Simulation summary

When HfSi4C3Ge2 [#160] is calculated with rev-vdW-DF2, the density of states within about 0.2 eV of the Fermi level is 0.267 states/eV per atom.
We ran B3LYP on ScAlN2 [C2/m] (+1.6% biaxial strain in the (010) plane) and found that its calculated smallest direct gap is 3.277 eV.
When ordered Si0.5Sn0.5 [#186] is calculated with GW (G0W0@PBE), the calculated band gap is 0.6 eV.
When Fe2Pt2PdNi3 [#25] (uniaxial strain ε = -4.5% along [001]) is calculated with EAM (force field), the volume is 12 Å³ per atom.
When LaYIn2O6 [#156] (under 3 GPa) is calculated with r²SCAN, the hole mass (harmonic mean over directions) is 4.709 m_e.
When FeNiO2 [#12] is calculated with GGA-PBEsol, the largest spin moment on one atom is 3.385 μB.
When BN (P63/mmc) is measured, the Young's modulus is 84 GPa (hexagonal, ceramic), the C11 is 811 GPa (hexagonal layered, inelastic x-ray scattering), the C12 is 130 GPa (hexagonal, highly oriented pyrolytic) and the C33 is 27 GPa (hexagonal layered, inelastic x-ray scattering). When BN (cubic, F-43m) is measured, the shear modulus is 405 GPa (polycrystal, 298 K). We ran GFN1-xTB (tight binding) on hexagonal BN and found that its shear modulus (Hill average) is 79.81 GPa, its Young's modulus (Hill average) is 197.9 GPa, its elastic constant C11 is 844.1 GPa, its elastic constant C12 is 240.2 GPa, its elastic constant C13 is 1.28 GPa and its elastic constant C33 is 10.75 GPa.
We ran rSCAN on WRuIrPt [#25] and found that its calculated band gap is 0.0 eV.
When ordered Sn0.25Si0.75 [#51] (uniaxial strain ε = +3% along [010]) is calculated with SevenNet-0 (machine-learned potential), the volume is 24 Å³ per atom.
We ran GGA-PBEsol on kyawthuite (BiSbO4) (under biaxial strain of +1% in the (001) plane) and found that its lowest optical phonon at the zone centre (negative if imaginary) is 50.98 cm⁻¹, its mean electronic relative permittivity is 5.614 and its long-wavelength refractive index (mean over directions) is 2.369.
We ran SevenNet-l3i5 (machine-learned potential) on Rb2ZnCuCl6 [P-3m1] (remark: without LO-TO splitting) and found that its highest zone-center phonon frequency is 234 cm⁻¹.
When GaAl2AsSb2 [#156] (under biaxial strain of +1% in the (11-20) plane) is calculated with PET-MAD-S 1.6 (machine-learned potential), the volume is 27 Å³ per atom.
We ran GGA-PBEsol on ordered Zr0.5Ti0.5N [#166] and found that its density of states within about 0.2 eV of the Fermi level is 0.375 states/eV per atom.
When Ba2ZnWO6 [Fm-3m] (+2.4% uniaxial strain along [110]) is calculated with HSE06@PBE, the calculated band gap is 4.8 eV.
When ordered InAs0.5P0.5 [#115] (+2.4% (001) biaxial strain, out-of-plane dimension fixed) is calculated with GGA-PBEsol, the energy relative to the unstrained cell is 11.83 meV/atom and the mean in-plane stress, positive in tension is 2.829 GPa.
We ran MACE-MPA-0 (machine-learned potential) on HfTi2NbSi4 [Pmmm] (+2.4% biaxial strain in the (001) plane, other dimensions held) and found that its energy relative to the unstrained cell is 12.91 meV/atom and its mean in-plane stress, positive in tension is 5.332 GPa.